Crystal; Symmetry; System; expt.; Method; Remark; Result
MoAg; Cmmm; -1.5% uniaxial strain along [100]; -; AM05; -; theoretical band gap 0.00 eV
LaSc2FeO6; #146; -; -; PET-OMat-S (machine-learned potential); -; volume 12.7 Å³ per atom
Mg5Zn3S4Se4; #8; -; -; PET-MAD-S 1.6 (machine-learned potential); without LO-TO splitting; highest zone-center phonon 383 cm⁻¹
PrBi2O4I; #123; -; -; DFT (r2SCAN); -; "density of states within about 0.2 eV of the Fermi level 0.284 states/eV per atom; spin polarisation near the Fermi level 92.92 %; largest spin moment on one atom 1.782 μB"
BiSbI6; -; atomically thin sheet, under an in-plane biaxial strain of +0.8%; -; SevenNet-l3i5+D3(BJ) (machine-learned potential); without LO-TO splitting; highest zone-center phonon 141 cm⁻¹
SmNd; #194; -; -; DFT (PBEsol); -; magnetic moment 5.29 μB per atom
GeSSe; P3m1; on the lattice of SnSSe; -; PBE+D3(BJ); -; bulk modulus 11 GPa
ordered WS1.25Te0.75; #6; at a pressure of 3 GPa; -; HSE06@PBE; doubtful: the step to a band edge, which was taken from another method's bands, may not hold here; theoretical band gap 0.76 eV
LuSi2NbO8; #119; -; -; DFT (PBE); -; "elastic constant C13 128.8 GPa; elastic constant C33 447.5 GPa; elastic constant C44 90.12 GPa; Poisson's ratio (Hill average) 0.293; longitudinal speed of sound in a polycrystal 7.587 km/s; transverse speed of sound in a polycrystal 4.106 km/s"
In2PBi; R3m; -1.6% uniaxial strain along [11-20]; -; vdW-DF; -; volume 35.0 Å³ per atom
BaSrTi2O6; #123; -; -; PBEsol+U; -; volume 12.6 Å³ per atom
FeNiPBr; #156; -; -; DFT (PBEsol); -; formation energy -0.22 eV per atom
Al4Sb3P; P-43m; -1% biaxial strain in the (001) plane; -; DFT (PBEsol); without LO-TO splitting; highest zone-center phonon 369 cm⁻¹
In5Ga2P4As3; #160; -; -; DFT (PBE); -; volume 26.2 Å³ per atom
H2MnO2; -; sheet; -; hybrid DFT (HSE06); -; electron affinity 1.44 eV
NaMnO2; P-1; -2% biaxial strain in the (001) plane; -; DFT (PBEsol); -; magnetic moment 0.00 μB per atom
TbAl4; #74; -; -; r2SCAN+D3(BJ); -; theoretical band gap 0.00 eV
SnGeS2TeSe; -; atomically thin sheet, in-plane uniaxial ε = +3%, ⊥ shortest lattice translation, other dimensions kept constant; -; DFT (PBE); doubtful; density of states within about 0.2 eV of the Fermi level 0.256 states/eV per atom
IrPtCoAl3; P4mm; -; -; DFT (PBEsol); -; "lattice constant a 2.867 Å; lattice constant c 9.518 Å; density 11.19 g/cm³; mean distance to the nearest neighbour 2.539 Å; shortest distance from Ir to its first shell of neighbours 2.583 Å; longest distance from Ir to its first shell of neighbours 3.029 Å"
W2MoCrN4; #164; uniaxially strained by -1% along [0001]; -; DFT (r2SCAN); doubtful; "energy relative to the unstrained cell 2.015 meV/atom; uniaxial stress, positive in tension -6.921 GPa"
CaCdGeP2; #186; uniaxially strained by -2% along [11-20]; -; SevenNet-l3i5 (machine-learned potential); -; "energy relative to the unstrained cell 1.244 meV/atom; uniaxial stress, positive in tension -0.823 GPa"
NaY2FeO6; #148; -; -; DFT-LDA; -; largest spin moment on one atom 2.486 μB
MnFePtNi; #47; biaxial ε_∥ = +2.4%, (010) plane; -; WC; -; "density of states within about 0.2 eV of the Fermi level 1.094 states/eV per atom; mean Fermi velocity 2.921 10⁵ m/s; spin polarisation near the Fermi level -36.98 %; largest spin moment on one atom 3.261 μB"
SrAl6HfO12; #5; biaxial ε_∥ = -1.5%, (001) plane; -; DFT (PBE); -; volume 12.4 Å³ per atom
BiSbSTe2; -; atomically thin sheet, under an in-plane biaxial strain of +3%; -; MACE-MPA-0+D3(BJ) (machine-learned potential); -; "energy relative to the unstrained cell 10.85 meV/atom; mean in-plane stress, positive in tension 1.806 N/m"
Ta3W2Cr3N4; #99; at a pressure of 4 GPa; -; DFT (PBE); -; change in volume -1.258 %
CdCl2-type NiCl2; #166; -; -; r2SCAN+rVV10; -; lowest optical phonon at the zone centre (negative if imaginary) 176.8 cm⁻¹
Ge2Si9C; #156; biaxial ε_∥ = -0.8%, (0001) plane; -; DFT (PBEsol); -; "density of states within about 0.4 eV of the Fermi level 0.086 states/eV per atom; energy relative to the unstrained cell 1.706 meV/atom; mean in-plane stress, positive in tension -1.733 GPa"
IrNi3Ge2Si2; Pm; +3% biaxial strain in the (001) plane; -; DFT (PBE); -; "longest distance from Si to its first shell of neighbours 2.857 Å; strain normal to the (001) plane -3.181 %"
LiRuGa2; #225; -; volume 14.03 Å³/atom (diffraction); PET-OMat-S (machine-learned potential); -; volume 14.0 Å³ per atom
Se; Pm-3m; -; -; r2SCAN+D3(BJ); doubtful: it includes the strain energy of another functional's geometry; energy relative to the P3121 structure 191.8 meV/atom
SnGeSi2O8; #65; -; -; DFT (PBE); -; electron effective mass 0.28 electron masses